{"compound": "CeRu2Si2", "space_group": "I4/mmm", "method": "BEEF-vdW", "bulk modulus [GPa]": 141}
{"compound": "Cd4As2I3", "space_group": "Pa-3", "system": "on the r2SCAN+rVV10 structure", "method": "G0W0 from HSE06", "calculated band gap [eV]": 2.50}
{"compound": "alpha-Zn3P2", "space_group": "P42/nmc", "system": "on the r2SCAN structure", "method": "G0W0 and the Wannier-Mott model, for the lowest exciton, which may be dark or indirect", "remark": "with the binding by the Wannier–Mott model", "calculated optical gap [eV]": 1.20, "expt.": "band gap 1.5 eV (tetragonal, direct)"}
{"compound": "Cr2AlC MAX phase", "space_group": "P63/mmc", "method": "DFT-PBE", "formation energy [eV/atom]": -0.18}
{"compound": "Fe4O5", "space_group": "Cmcm", "method": "DFT-PBE", "formation energy [eV/atom]": -1.09}
{"compound": "wurtzite CdSe", "space_group": "P63mc", "system": "on the r2SCAN+rVV10 structure", "method": "G0W0 from r²SCAN, plus r²SCAN's shift by spin-orbit coupling", "calculated least direct gap [eV]": 1.70, "expt.": "band gap 1.73 eV (wurtzite, at Γ)"}
{"compound": "chromium gallium carbide", "space_group": "P6_3/mmc", "method": "RPBE", "isotropic shear modulus [GPa]": 106, "isotropic Young's modulus [GPa]": 258, "isotropic Poisson's ratio": 0.212, "elastic constant C11 [GPa]": 284, "elastic constant C12 [GPa]": 66.3, "elastic constant C13 [GPa]": 89.1}
{"compound": "lithium gadolinium fluoride", "space_group": "I4_1/a", "method": "HSEsol", "remark": "of the electrons alone, at long wavelengths", "refractive index": 1.50, "birefringence": 0.0348}
{"compound": "BaGa2Si2O8", "space_group": "C2/c", "method": "r²SCAN+rVV10", "lattice constant a [Å]": 13.446, "lattice constant b [Å]": 13.196, "lattice constant c [Å]": 8.711, "cell angle β [degrees]": 100.91}
{"compound": "monoclinic HfO2", "space_group": "P21/c", "system": "on the r2SCAN structure", "method": "r²SCAN with independent particles and HSE06's gap, where absorption reaches 1 per μm", "remark": "by direct transitions alone, 0.09 eV above the indirect gap", "calculated optical gap [eV]": 5.78, "expt.": "band gap 5.7 eV (monoclinic)"}
{"compound": "paramelaconite (Cu4O3)", "method": "revPBE+D3", "remark": "in its own antiferromagnetic order", "net magnetic moment [μB/atom]": 0.00}
{"compound": "trigonal tellurium", "space_group": "P3_121", "method": "B3LYP", "remark": "it relaxed far from the starting structure", "calculated least direct gap [eV]": 2.32, "expt.": "band gap 0.32 eV (298 K)"}
{"compound": "α-quartz GeO2", "space_group": "P3121", "method": "rVV10", "formation energy [eV/atom]": -1.65, "expt.": "formation enthalpy -132.6 kcal/mol (hexagonal)"}
{"compound": "layered LiCoO2", "space_group": "R-3m", "method": "DFT-PBE", "volume [Å³/atom]": 8.2, "expt.": "volume 8.06 Å³/atom (diffraction)"}
{"compound": "Ag2In2GeSe6", "space_group": "Cc", "method": "DFT-r2SCAN", "lattice constant a [Å]": 12.884, "lattice constant c [Å]": 12.801, "cell angle β [degrees]": 109.40, "expt.": "a = 12.692, b = 7.492, c = 12.644 Å (on the paper's own axes)"}
{"compound": "Pb2V2O5(SeO3)2", "space_group": "P-1", "method": "AM05", "volume [Å³/atom]": 14.2, "expt.": "volume 14.04 Å³/atom (293 K, diffraction)"}